Mo1 Nb1 Pt2 Si6 W1 (P1, triclinic) (P1 atomic arrangement with 0% mixed pairs) was studied in PET-MAD-S 1.6 (machine-learned potential), where its volume equals 14.5 Å³/atom.
Al6 Mo1 Nb1 (P4/mmm, tetragonal) was studied in HSEsol, where its volume equals 15.0 Å³/atom.
Within DFT-r2SCAN, pseudobrookite Sc2TiO5 (biaxially strained by +1.6% in the (001) plane) is found to have a volume of 12.9 Å³/atom.
Measurements on Li1 O2 Y1 (P21/c) find a volume of 12.87 Å³/atom (diffraction). Within PBEsol+U, Li1 O2 Y1 (P6_3/mmc, hexagonal) is found to have a volume of 15.0 Å³/atom.